Computed values

At the r2SCAN+D3(BJ)-ATM level, bismuth antimonate [P1, No. 1] (remark: doubtful: it includes the strain energy of another functional's geometry) shows a mixing enthalpy with respect to C2/c BiO2 and C2/c SbO2 of -3.210 meV atom⁻¹.

At the HSE06 level, Y2SbTe [P4/mmm, No. 123] (constrained to the In2SbTe lattice) shows an average DOS within approximately ±0.2 eV of the Fermi level of 0.306 states/eV per atom and a mean Fermi speed of 8.478 10⁵ m/s.

At the HSE06+D3 level, zirconium disulphide [P63mc, No. 186] (-1.5% (0001) biaxial strain) (remark: without LO-TO splitting) shows a top zone-centre optical mode of 374 1/cm. As measured, unstrained ZrS2 (P-3m1) has a highest zone-centre phonon of 335 cm⁻¹ (Raman at room temperature).

At the LDA level, TlF [P4/nmm] (at 1.5 GPa) shows a lowest optical phonon frequency at Γ (imaginary shown as negative) of 43.72 1/cm.

At the r2SCAN level, NiAs-type titanium(II) selenide [P63/mmc, No. 194] (-1% (11-20) biaxial strain) (remark: without LO-TO splitting) shows a top zone-centre optical mode of 273 1/cm.

According to r2SCAN, In2SnPb [I-4m2, No. 119] (+1% [010] uniaxial strain) has a lowest optical phonon frequency at Γ (imaginary shown as negative) of 45.54 1/cm.

At the WC level, Ti4O [Pm-3m, No. 221] shows an atomic volume of 14.0 Å^3/atom.

At the MACE-MPA-0 (machine-learned potential) level, CdMg2O3 [P3m1] (remark: without LO-TO splitting) shows a top zone-centre optical mode of 579 1/cm.

According to PBEsol, Sn4Cd2SeTe5 [P3m1] (remark: without LO-TO splitting) has a top zone-centre optical mode of 135 1/cm.

According to PBEsol+DMFT, YVOSe2 [C2/m, No. 12] has a computed E_gap of 0.00 eV.

At the M08-HX level, baria [P63/mmc, No. 194] (external pressure of 4 GPa) shows a computed E_gap of 4.95 eV. Experimentally, BaO (Fm-3m) at ambient pressure has a band gap of 4.2 eV (single crystal).

At the LDA level, ScHfMo4 [F-43m, No. 216] (external pressure of 5 GPa) shows an average DOS within approximately ±0.2 eV of the Fermi level of 0.703 states/eV per atom.

At the SevenNet-l3i5 (machine-learned potential) level, InSeO3F [P21/m] (remark: doubtful: the cell is unstable against strain in DFT) shows a B0 of 70 GPa.

At the vdW-DF2 level, Fe2Pt [Cmmm, No. 65] (constrained to the Fe2Co lattice) shows a net magnetization of 1.74 μB/atom.

At the HSE06 level, Hf2GaSb3 [P-4m2, No. 115] shows a computed E_gap of 0.00 eV.

According to r2SCAN, SnHfO4 [Pmn21, No. 31] has a mass per unit volume of 8.104 g/cc, a ⟨dNN⟩ of 2.067 Å, an a-axis length of 3.208 Å, a cell length b of 9.602 Å, a length of lattice vector c of 4.804 Å and a mean bond length between the Hf site and its 6 nearest neighbours of 2.086 Å.

According to PBEsol, PbBiVO5 [P-1, No. 2] has a low-frequency dielectric constant of 24.6.

At the r2SCAN level, SrO3 [Aea2] (remark: without LO-TO splitting) shows a top zone-centre optical mode of 918 1/cm.

At the PET-OMAD-S+D3(BJ) (machine-learned potential) level, Ca2CdIBr5 [Cm] (-1.2% uniaxial strain along [010]) shows an atomic volume of 29.6 Å^3/atom.

According to HSE06, MgIrCuAl [F-43m, No. 216] has an elastic modulus C44 of 93.36 GPa and a Hill-averaged Poisson ratio of 0.338.

According to r2SCAN+D4, Rb2CaZnF6 [Fm-3m, No. 225] (remark: without LO-TO splitting) has a top zone-centre optical mode of 501 1/cm.

According to PET-OMat-S (machine-learned potential), NbVFe2Sb2 [P-4m2, No. 115] has a mixing enthalpy with respect to F-43m NbFeSb and F-43m VFeSb of 10.40 meV atom⁻¹.

At the r2SCAN+SOC level, Pd4S [P-421c] (+3.6% uniaxial strain along [100]) shows a computed E_gap of 0.00 eV.

At the SevenNet-0+D3(BJ) (machine-learned potential) level, LiScSn2O6 [R3, No. 146] shows a ΔEf of -2.29 eV/atom.